According to Boltzmann equation in r2SCAN+rVV10, defect chalcopyrite ZnIn2Te4 has a wave-like tunneling fraction of the lattice thermal conductivity at 300 K from the Boltzmann transport equation with r2SCAN of 1.46 %, a ratio of κL in the most conductive direction to that in the least conductive at 300 K (Boltzmann transport, r²SCAN) of 1.06, a lattice thermal conductivity along the least conductive direction at 300 K (BTE, r2SCAN) of 3.38 W/(m·K), a mean relative phonon linewidth at 300 K (BTE, r2SCAN) of 1.01 %, a directionally averaged lattice thermal conductivity κL at 300 K from the r2SCAN phonon BTE of 3.52 W/(m·K) and a mean phonon thermal conductivity κph at 300 K and 50 nm grain size calculated using r2SCAN with van der Waals corrections of 1.6 W/(m·K). In experiments on it, the thermal conductivity is 2.1 W/(m K) (300 K).
At the Boltzmann equation in r2SCAN level, chalcopyrite CdSnP2 [I-42d] shows a wave-like tunneling fraction of the lattice thermal conductivity at 300 K from the Boltzmann transport equation with r2SCAN of 0.60 %, a ratio of κL in the most conductive direction to that in the least conductive at 300 K (Boltzmann transport, r²SCAN) of 1.04, a lattice thermal conductivity along the least conductive direction at 300 K (BTE, r2SCAN) of 16.93 W/(m·K), a mean relative phonon linewidth at 300 K (BTE, r2SCAN) of 0.48 % and an average lattice thermal conductivity at 300 K (r2SCAN) of 17.17 W/(m·K). When it is measured, the thermal conductivity is 14 W/(m K) (chalcopyrite, 300 K).